compound; space group; case; lab value; method; remark; result
magnesium metagermanate ilmenite; -; -; bulk modulus = 195 GPa (ilmenite, diamond-anvil powder XRD); DFT (PBE); -; bulk modulus B 164 GPa
Zn3P2O8; C2/c, no. 15; -1.2% uniaxial strain along [001]; -; DFT (PBE); -; "longest P bond length in the first coordination shell 1.581 Å; average strain perpendicular to the loading direction 0.292 %"
MoSTe; -; atomically thin sheet, +1.5% biaxial strain in its plane; -; PET-MAD-S 1.6 (machine-learned potential); -; min. optical phonon freq. at Γ (imag. as negative) 154.8 cm^-1
MnFeCo2Ni4; P-4m2, no. 115; -; -; PET-OMat-S (machine-learned potential); -; bulk modulus B 175 GPa
zinc germanium dinitride; P-6m2, no. 187; on the lattice of ZnSiN2; -; r²SCAN+D3(BJ); doubtful; D(E) averaged from about 0.2 eV below to about 0.2 eV above E_F 0.259 states/eV per atom
Ba2YCu3O8; P4/mmm; -3% biaxial strain in the (001) plane, other dimensions held; -; WC; doubtful; D(E) averaged from about 0.4 eV below to about 0.4 eV above E_F 0.451 states/eV per atom
Cu2Sc3GaO8; R-3m, no. 166; -; -; MACE-MPA-0 (machine-learned potential); -; volume 11.8 Å3/atom
ordered SnHf0.5Zr0.5O3; Fm-3m, no. 225; -; -; DFT (PBEsol); -; calculated bandgap energy 1.69 eV
BaHf2O5; C2/m, no. 12; -; -; SevenNet-0+D3(BJ) (machine-learned potential); -; volume 14.9 Å3/atom
Ba2MnCoO6; P4/mmm, no. 123; -; -; MACE-MPA-0 (machine-learned potential); -; stiffness matrix element C44 72.66 GPa
Mn6PtNi5; P2/m, no. 10; -3.6% biaxial strain in the (010) plane; -; DFT (PBE); -; magnetic moment 2.19 μ_B/atom
tin(II) oxide; -; atomically thin sheet, +3% uniaxial strain along a shortest lattice vector; -; MS2; -; IP 5.71 eV
ordered Mg0.5Cd0.5CuO2; Pm, no. 6; Pm order with 62% unlike pairs; -; WC; -; largest on-site spin moment 0.001 μB
LiNbS3; R3c, no. 161; -3% biaxial strain in the (0001) plane; -; r²SCAN+D3(BJ)-ATM; -; "hole effective mass (harmonic mean over directions) 0.647 m_0; strain energy per atom 11.12 meV atom⁻¹; average in-plane stress (tensile positive) -3.213 GPa"
ordered ZnTe0.75S0.25; Cc, no. 9; P1 order with 42% unlike pairs; -; Stillinger-Weber (force field); -; bulk modulus B 75 GPa
Cd2YNbO6; Cc, no. 9; -; -; MACE-MPA-0 (machine-learned potential); -; min. optical phonon freq. at Γ (imag. as negative) 52.69 cm^-1
1T-tantalum(IV) selenide; -; on the lattice of HfSe2; -; PBE+D3(BJ); -; "mean nearest-neighbour (NN) spacing 2.649 Å; average distance from the Ta site to its 6 nearest neighbors 2.649 Å"
NbSbBr; R3m; -; -; optB88-vdW; -; calculated bandgap energy 0.00 eV
Bi3AsS3; R3m; -; -; DFT (PBEsol); -; formation energy -0.08 eV/atom
PtNi3SiGe3; Pm, no. 6; -2.4% biaxial strain in the (001) plane, other dimensions held; -; DFT (PBEsol); -; "D(E) averaged from about 0.2 eV below to about 0.2 eV above E_F 0.309 states/eV per atom; strain energy per atom 20.49 meV atom⁻¹; average in-plane stress (tensile positive) -10.51 GPa"
In3Al3P5As; P3m1, no. 156; -; -; HSE06 hybrid DFT; -; calculated bandgap energy 1.59 eV
Li2PCl5; I4/m, no. 87; -; -; DFT-LDA; -; calculated bandgap energy 0.49 eV
NiAs-type PtBi; P63/mmc; -; a = 4.314, c = 5.493 Å (295 K, powder X-ray diffraction); DFT (PBEsol); -; "theoretical density 14.85 g/cm^3; mean nearest-neighbour (NN) spacing 2.804 Å; lattice parameter a 4.364 Å; cell length c 5.480 Å; average distance from the Pt site to its 8 nearest neighbors 2.836 Å"
PtZnAl4; I422, no. 97; -; -; DFT (PBE); doubtful: it includes the strain energy of another functional's geometry; formation energy -0.34 eV/atom